* Ti [P6/mmm], (11-20) surface, 9.0 Å film: PET-OMat-S (machine-learned potential) surface formation energy 1.81 J/m2 [measured: Ti (phase not stated): mean surface energy 1.69 J/m² (at the melting point)]
* Ni₂Cu₃ [R-3m, No. 166], (10-11) slab, 8.7 Å thick film: RPBE calculated energy band gap 0.00 eV
* Si3CGe2 [P3m1], (11-20) surface, 5.4 Å film: DFT-PBEsol nearest-neighbor distance averaged over all atoms 2.156 angstrom, vertical distance between the film's topmost and bottommost nuclei 4.746 angstrom, shortest nearest-neighbor distance 1.824 angstrom
* BiInH₆ [P4/mmm, No. 123], neutral Bi vacancy, 32-atom simulation cell: DFT-PBEsol density of states N(E) averaged over approximately E_F ± 0.4 eV 0.096 states/eV per atom
* Cs₃Sn₂PbBr₉ [P-3m1, No. 164]: DFT-HSE06 (remark: doubtful: it includes the strain energy of another functional's geometry) energy relative to the composition-weighted average of CsPbBr₃ and CsSnBr₃ in their Pm-3m forms 0.139 meV per atom
* CaF2, (111) film, about 9 Å thick: DFT-r2SCAN ionization energy 8.56 eV
* Na₂MoO₄ [I4₁/amd, No. 141], Nb incorporated on the Mo sublattice, substitution level 1/4: DFT-PBE substitutional energy 0.85 eV
* Se₂S [C2, No. 5]: PBE+D3(BJ) ρ 4.468 g/cm3, nearest-neighbor distance averaged over all atoms 2.274 angstrom, mean Se–neighbor distance (2 nearest neighbors) 2.355 angstrom, mean S–neighbor distance (2 nearest neighbors) 2.274 angstrom
* SrCaPCl [P4/mmm, No. 123], (110) slab, 9.1 Å thick film: DFT-r2SCAN surface formation energy 0.34 J/m2
* NbVN₂ [P-6m2, No. 187]: DFT-PBEsol density of states N(E) averaged over approximately E_F ± 0.4 eV 0.219 states/eV per atom
* AlRhTa₂O₈ [Imm2, No. 44]: DFT-PBEsol speed of sound (shear waves, polycrystal) 3.614 km/s, Θ_D (elastic) 546.0 K
* WMoS4 [Cm]: HSE06@PBE calculated energy band gap 1.31 eV [measured: WMoS4 (alloy, P63/mmc): band gap 1.4 eV (photoluminescence at ambient conditions)]
* Li3In [I4/mmm], (100) surface, 8.4 Å film: vdW-DF-cx work function φ 3.53 eV
* Ga₂Al₃NP₄ [Cm, No. 8], (010) slab, 3.7 Å thick film: HSE06@PBE CBM depth below vacuum 3.24 eV
* HfNbCN [R3m, No. 160], Si incorporated on the C sublattice, doped at 1 in 7, biaxially strained by +1.5% in the (0001) plane: DFT-PBE density of states N(E) averaged over approximately E_F ± 0.4 eV 0.326 states/eV per atom
* Mg₂GaAl₃O₈ [P1, No. 1], neutral Ga antisite on the Al site (site 2 of 3), 28-atom simulation cell: DFT-r2SCAN average nearest-neighbor outward relaxation at the defect site 0.056 angstrom, largest displacement of a host atom 0.068 angstrom